Calculated properties

r2SCAN meta-GGA run on hexagonal molybdenum beryllium carbide (MoBe₂C₂) (P6₃/mmc) finished: crystal density = 5.68 g/cm^3, E_coh per atom = 5.93 eV atom⁻¹, electronic DOS g(E_F) = 0.009 per eV per atom
r2SCAN+rVV10 run on orthorhombic Sn₂SbPS₆ (Cmc2₁) finished: crystal density = 3.89 g/cm^3, decomposition energy (negative if stable) = 95 meV atom⁻¹, E_coh per atom = 3.50 eV atom⁻¹
anisotropic Eliashberg theory in PBEsol run on ZrBeSi (P63/mmc) finished: superconducting transition temperature from anisotropic Eliashberg theory = 0.0 K
HSE06 hybrid DFT run on trigonal lithium thorium nitride (Li₂ThN₂) (P3̄m1) finished: atomic volume = 12.8 Å³/atom; vs lab value: Li2ThN2 (P-3): volume 13.11 Å³/atom (diffraction)
r2SCAN meta-GGA run on rhombohedral Li-Ni-Zn compound Li₄Ni₃Zn₃ (R3m) finished: calculated bandgap = 0.00 eV
r2SCAN+rVV10 run on elpasolite K₂LiAlH₆ finished: calculated direct band gap = 3.59 eV
r2SCAN meta-GGA run on hexagonal potassium tin arsenide (KSnAs) (P6₃mc) finished: formation energy = -0.50 eV atom⁻¹
r2SCAN meta-GGA run on hexagonal samarium copper germanide (SmCuGe) (P6₃/mmc) (remark: 4f levels left out) finished: calculated bandgap = 0.00 eV